Simulation summary

- rhombohedral H2HfTeO6 (R-3): PBE computed energy gap 2.61 eV
- rhombohedral Zn4HgS4Se (R3m): PBEsol computed energy gap 0.87 eV
- Ti3C2F (P-4m2), +1.12% shear strain between [100] and [001]: PBEsol computed energy gap 0.00 eV
- layered lithium niobite, biaxially strained by +1% in the (0001) plane, cell otherwise fixed: RPBE computed energy gap 1.60 eV
- SnGe4SeTe4 (Cm), -1% biaxial strain in the (010) plane: r2SCAN computed energy gap 0.47 eV
- tetragonal Ti-Cu compound TiCu (P4/nmm), -4.5% (001) biaxial strain: PBE computed energy gap 0.00 eV
- trigonal ordered Sn0.125Si0.375Ge0.5 (P3m1): MS2 computed energy gap 0.20 eV
- tetragonal copper zinc titanium selenide (Cu2ZnTiSe4) (I-42m): SCAN computed energy gap 0.60 eV
- A-type gadolinium oxide: B3LYP computed energy gap 5.91 eV [expt.: Gd2O3 (Ia-3): band gap = 5.4 eV (at an unstated temperature)]
- monoclinic ordered Ta1.5Nb0.5O5 (Pm), -2.4% (001) biaxial strain: PBE0@PBE computed energy gap 4.74 eV
- hexagonal GaInO3, +1.5% strain along [0001], no Poisson relaxation: r²SCAN+D3(BJ) computed energy gap 2.06 eV [expt.: unstrained GaInO3 (β-Ga2O3 type, C2/m): band gap = 3.3 eV (approximate)]
- monoclinic magnesium zinc sulfide (Mg5ZnS6) (C2/m), [100] axis strained uniaxially by +1%: HSE06@PBE computed energy gap 2.82 eV